Computed values

| Compound | Symmetry | System | expt. | Method | Remark | Result |
|---|---|---|---|---|---|---|
| NbO₆Sr₂Ti | No. 123 | biaxial ε_∥ = +3%, (001) plane | - | DFT-PBEsol | - | lattice constant a 4.078 Å; lattice constant c 7.807 Å; density 5.270 g/cm³; mean distance to the nearest neighbour 2.140 Å; shortest distance from O to its first shell of neighbours 1.935 Å; longest distance from O to its first shell of neighbours 2.039 Å |
| CuLi₂Sb | No. 216 | - | - | r2SCAN+D4 | - | volume 15 Å³ per atom |
| CuGaHfO₆Ti | No. 146 | - | - | DFT (r2SCAN) | doubtful | mean electron effective mass 4.14 electron masses |
| Ba₂O₉SrTi₃ | No. 65 | uniaxial [100] strain of -1.6% | - | DFT (r2SCAN) | - | lattice constant a 5.528 Å; lattice constant b 16.89 Å; lattice constant c 3.987 Å; density 5.799 g/cm³; mean distance to the nearest neighbour 2.132 Å; shortest distance from O to its first shell of neighbours 1.960 Å |
| CaO₃Zr | No. 8 | - | CaO3Zr (Pm-3m): volume 12.99 Å³/atom (diffraction) | MACE-MPA-0 (machine-learned potential) | - | volume 13 Å³ per atom |
| CLaLuO | No. 160 | uniaxial [0001] strain of -1.5% | - | DFT-PBEsol | without LO-TO splitting | highest zone-center phonon frequency 527 cm⁻¹ |
| PbZr3O4F6 | Fm-3m | -0.75% biaxial strain in the (001) plane | - | DFT-PBEsol | - | density 6.804 g/cm³; mean distance to the nearest neighbour 2.171 Å; shortest distance from Pb to its first shell of neighbours 2.520 Å; longest distance from Pb to its first shell of neighbours 2.520 Å; strain normal to the (001) plane 0.792 % |
| MoP | P63/mmc | - | - | AM05 | - | density of states within about 0.4 eV of the Fermi level 0.437 states/eV per atom |
| HgZnS2 | Cm | - | - | Stillinger-Weber (force field) | - | bulk modulus 78 GPa |
| Mo₂N₅W₃ | No. 8 | - | - | DFT-PBEsol | - | density of states within about 0.2 eV of the Fermi level 0.504 states/eV per atom |
| As₃Rb₅Sr₂ | No. 139 | - | - | DFT-PBEsol | doubtful: it includes the strain energy of another functional's geometry | formation energy -0.7 eV per atom |
| BaHf₂O₆Sr | No. 123 | uniaxial ε_[001] = +1%, ε_⊥ = 0 | - | SCAN | doubtful | hole mass (harmonic mean over directions) 1.276 m_e |
| CdMg₂O₄Zn | No. 12 | biaxial ε_∥ = -1%, (100) plane | - | DFT (LDA) | - | calculated smallest direct gap 1.426 eV |
| HfGeSi2O8 | I-4 | - | - | DFT-PBEsol | - | density 6.488 g/cm³; mean distance to the nearest neighbour 1.721 Å; lattice constant a 4.575 Å; lattice constant c 10.64 Å; mean distance from the Ge site to its 8 nearest neighbours 2.120 Å |
| In3GaAl2As6 | P3m1 | - | - | GFN1-xTB (tight binding) | without LO-TO splitting | highest zone-center phonon frequency 346 cm⁻¹ |
| Ta2NbPS10 | Pmm2 | at 0.5 GPa | - | DFT-PBEsol | doubtful: the cell's symmetry or starting geometry may have kept it from a lower structure | longest distance from Ta to its first shell of neighbours 2.660 Å; change in volume -0.712 % |